DFT results

Crystal	Space group	System	lab value	Method	Result
rubidium copper telluride (Rb₃CuTe₂)	R3̄c	(112̄0) surface	-	r2SCAN+rVV10	valence band maximum below the vacuum level 3.03 eV
scheelite HfGeO₄	-	-	-	Boltzmann equation in r2SCAN	Wigner coherence term as a fraction of the total lattice thermal conductivity at room temperature (r2SCAN, Boltzmann transport) 2.99 %; lattice thermal conductivity anisotropy ratio κ_max/κ_min at room temperature (BTE, r2SCAN) 1.42; minimum over directions of the lattice thermal conductivity κl at room temperature from r2SCAN Boltzmann transport 9.72 W/(m·K); mean relative phonon linewidth at room temperature (BTE, r2SCAN) 1.08 %; r2SCAN BTE lattice thermal conductivity at room temperature, averaged over x, y and z 12.46 W/(m·K); mean phonon thermal conductivity κph at room temperature and 50 nm grain size calculated with the r2SCAN functional 6.3 W/(m·K)
Ag₂GeS₃	P2₁/c	-	Ag2GeS3 (Cmc21): smallest direct gap = 2.13 eV (powder, UV-vis diffuse reflectance)	HSE06	theoretical Eg^dir 2.23 eV
PaCF	C2/m	-	-	rev-vdW-DF2	volume per atom 14.2 Å3/atom